PBEsol predicts that Y3Ni13B2 in P6/mmm (+1.5% biaxial strain in the (0001) plane) has a N(E) within ~0.4 eV of E$_F$ of 0.805 states/eV per atom, a degree of spin polarisation around E$_F$ of -13.31 %, a largest local magnetic moment (spin contribution) of 0.218 μB, a total energy per atom referenced to zero strain of 5.056 meV per atom and a ⟨σ$_∥$⟩ (tension positive) of 4.329 GPa. HSE06 predicts that InGa5As5Sb in P3m1 (on the lattice of InGa5P5Sb) has a computed smallest direct gap of 0.834 eV. PBE predicts that the iron silicide FeSi in P2$_1$3, No. 198 (in the RuSi lattice) has a B$_0$ of 63 GPa. Experimentally, unstrained FeSi (P213) has a bulk modulus of 168.9 GPa (ultrasonic interferometry with synchrotron X-rays). PBEsol gives the lutetium tantalum oxide LuTaO$_4$ in P$\bar{4}$m2, No. 115 an enthalpy of formation of -3.11 eV per atom. PBE+U predicts that the iron bismuth titanium oxide FeBi$_6$Ti$_4$O$_{18}$ in Fmm2, No. 42 has a mean atomic volume of 13.9 A^3/atom. r2SCAN predicts that SrCaVO4 in I4mm has a N(E) within ~0.2 eV of E$_F$ of 0.279 states/eV per atom, a degree of spin polarisation around E$_F$ of 95.84 % and a largest local magnetic moment (spin contribution) of 0.788 μB. MACE-MPA-0 (machine-learned potential) gives SrAl2Si2 in P-3m1 a mean atomic volume of 22.6 A^3/atom. PET-OMat-S+D3(BJ) (machine-learned potential) predicts that rock-salt CaSe (uniaxial [110] strain of +0.75%) has a total energy per atom referenced to zero strain of 0.333 meV per atom and a uniaxial stress (tension positive) of 0.569 GPa.